At the DFT (PBEsol) level, the tantalum manganese cobalt carbide Ta6MnCoC8 in C2/m, No. 12 shows a calculated E_gap of 0.00 eV. At the rev-vdW-DF2 level, lead diiodide (PbI2) in Cmce, No. 64 shows a calculated E_gap of 2.14 eV. When PbI2 (hexagonal, P-3m1) is measured, the band gap is 2.3 eV (300 K, direct). At the DFT (PBEsol) level, Fe in Fm-3m (remark: doubtful) shows an incompressibility of 321 GPa. As measured, Fe (phase not stated) has a bulk modulus of 172.1 GPa (80 K). At the r2SCAN meta-GGA level, dicopper tin trisulfide (Cu2SnS3) in Cc, No. 9 (biaxial ε∥ = +1.2%, (001) plane) shows a calculated E_gap of 0.00 eV. At the DFT (PBEsol) level, ZnPb2S2Se in P-3m1, No. 164 shows a cell volume per atom of 22.9 Å3/atom. According to HSE06@PBE, a sheet of In3GaSe4 has a calculated E_gap of 2.05 eV. At the non-SCC DFTB (tight binding) level, β-trisilicon tetranitride (initial symmetry P63/m) shows a shear modulus (VRH average) of 106.3 GPa, a Hill-averaged Young's modulus of 286.6 GPa, a C11 of 457.5 GPa, a C12 of 275.1 GPa, a C13 of 188.5 GPa and a C33 of 622.9 GPa. When it is measured, the shear modulus is 122 GPa (β, ceramic, hot-pressed, directional average), the Young's modulus is 300 GPa (ceramic, hot-pressed tool material), the C11 is 438 GPa (β, gas-pressure sintered polycrystal, single-crystal constants derived from X-ray elastic constants via Kröner model, X-ray diffraction), the C12 is 195 GPa (single crystal, Brillouin scattering), the C13 is 127 GPa (single crystal, Brillouin scattering) and the C33 is 574 GPa (β, single crystal). According to PBE+D4, the gallium aluminum nitride GaAl3N4 in Pm, No. 6 (ε_biax = +2% in the (010) plane, all other strains zero) has a hole eff. mass (directional harmonic avg.) of 0.682 mₑ. According to DFT (PBEsol), intermetallic Mn2Fe3 in Fmmm, No. 69 (biaxial ε∥ = -3.6%, (001) plane) has a longest Fe bond length in the first coordination shell of 2.434 Å and a lattice strain Δd/d0 of the (001) planes of 2.499 %. At the DFT (PBE) level, 3C-SiC in F-43m shows a cell volume per atom of 10.5 Å3/atom. In experiments on it, the volume is 10.35 Å³/atom (diffraction). According to rev-vdW-DF2, GeF2 in P212121 has a calculated Eg^dir of 4.397 eV. According to AM05, intermetallic AgPd in P3m1, No. 156 has a cell volume per atom of 15.5 Å3/atom. According to r2SCAN meta-GGA, AsGa4AlN6 in P3m1, No. 156 (remark: doubtful: the gap is so narrow that the bands may be inverted) has a conduction-band effective mass of 1.09 mₑ. According to PBE0@PBE, the potassium zinc zirconium oxide K2ZnZrO4 in F-43m, No. 216 (at 3 gigapascals) has a calculated Eg^dir of 4.426 eV. At the MACE-MPA-0 (machine-learned potential) level, the iron cobalt indium antimonide Fe2Co4InSb in R-3m, No. 166 shows a C44 of 49.52 GPa. According to DFT (PBEsol), wolframite nickel tungsten oxide (FM state) has a cell volume per atom of 10.4 Å3/atom. Experimentally, NiWO4 (P2/c) has a volume of 10.65 Å³/atom (diffraction). At the rSCAN level, delta1-molybdenum mononitride shows an average DOS within approximately ±0.2 eV of the Fermi level of 0.521 states/eV per atom and a Fermi-surface average of vF of 6.573 10⁵ m/s. According to LDA (VWN), Th2Sb2SeS in P21/m, No. 11 (at 3 gigapascals) has a calculated E_gap of 0.00 eV. At the rev-vdW-DF2 level, ReNb3S4Se4 in P3m1, No. 156 (biaxial ε∥ = +2%, (0001) plane) (remark: doubtful) shows an average DOS within approximately ±0.4 eV of the Fermi level of 0.662 states/eV per atom. According to HSE06 hybrid DFT, the cadmium zinc sulfide CdZn5S6 in P3m1, No. 156 has a calculated E_gap of 2.90 eV. According to DFT (PBEsol), the indium gallium oxide InGa3O6 in R3, No. 146 has a unit-cell edge length a of 5.136 Å, a unit-cell parameter c of 13.70 Å, a crystallographic density Dx of 6.686 g/cm3, a mean nearest-neighbor separation of 1.956 Å, a shortest O–neighbor distance in the first coordination shell of 1.929 Å and a longest O bond length in the first coordination shell of 2.265 Å. According to DFT (PBEsol), NbW3O8 in Cmmm has a crystallographic density Dx of 9.519 g/cm3, a mean nearest-neighbor separation of 1.990 Å, a unit-cell edge length a of 6.989 Å, a lattice parameter b of 6.998 Å, a unit-cell parameter c of 5.510 Å and a W-site bond length averaged over the 6 nearest neighbours of 2.011 Å. At the PET-MAD-S 1.6 (machine-learned potential) level, intermetallic Ni2AuSn in Cmcm, No. 63 (uniaxial strain ε = -2.4% along [100]) shows a cell volume per atom of 14.4 Å3/atom. At the GW (G₀W₀@PBE) level, tetragonal lead titanium oxide in P4mm, No. 99 shows a calculated Eg^dir of 4.367 eV. At the DFT (PBEsol) level, intermetallic Li4Rh2CdPb in R3m, No. 160 shows an average DOS within approximately ±0.2 eV of the Fermi level of 0.345 states/eV per atom. According to DFT-LDA, AgInAsCl in P3m1 has a lowest optical phonon frequency at Γ (imaginary shown as negative) of 26.22 cm-1. At the rSCAN level, the zirconium niobium oxide Zr3NbO8 in Pmmm, No. 47 (remark: doubtful) shows an average DOS within approximately ±0.4 eV of the Fermi level of 0.330 states/eV per atom. According to MACE-MPA-0 (machine-learned potential), the potassium lanthanum hafnium oxide KLaHf2O6 in Fm-3m, No. 225 (at 12 gigapascals) has a cell volume per atom of 13.2 Å3/atom. At the optB88-vdW level, the hafnium zirconium oxide Hf3ZrO8 in P-4m2, No. 115 (remark: doubtful: it includes the strain energy of another functional's geometry) shows a ΔHf of -3.80 eV atom⁻¹. According to HSE06 hybrid DFT, the scandium gallium aluminum nitride ScGaAlN3 in Imm2, No. 44 (biaxial ε∥ = +2%, (001) plane) has a calculated E_gap of 3.07 eV. According to SevenNet-0 (machine-learned potential), TiWO5 in Pmm2 (remark: without LO-TO splitting) has an ω_max(Γ) of 918 cm-1. According to MS2, an isolated sheet of niobium tungsten sulfide NbWS4 (in-plane strain: +3.6%, biaxial) has a workfunction of 6.12 eV.